Calculated properties

Cu4InGa3O8 [C2/m], neutral Cu-on-Ga antisite (site 1 of 2), 32-atom cell / DFT-LDA (remark: doubtful: the moment doesn't fit the electron count, so bands are partly filled on this k-mesh) / calculated largest spacing between adjacent energy levels near the Fermi level: 0.473 eV / calculated energy gap between occupied and unoccupied states: 0.000 eV
ordered In0.5Ga0.5S0.25Se0.75 [#156], Br_{S}, 1-in-4 replacement / revPBE+D3 (remark: doubtful: the moment doesn't fit the electron count, so bands are partly filled on this k-mesh) / calculated largest spacing between adjacent energy levels near the Fermi level: 0.203 eV / calculated energy gap between occupied and unoccupied states: 0.000 eV
wurtzite CdS [P63mc], under -1.6% of biaxial strain in the (0001) plane / HSE / calculated largest spacing between adjacent energy levels near the Fermi level: 2.183 eV / calculated energy gap between occupied and unoccupied states: 2.183 eV; vs observed: unstrained CdS (P63mc): band gap 2.42 eV
Sc3Y2N5 [#139], O_{N} (next to 6 Sc), 10% O-doped / rSCAN / calculated largest spacing between adjacent energy levels near the Fermi level: 0.347 eV / calculated energy gap between occupied and unoccupied states: 0.000 eV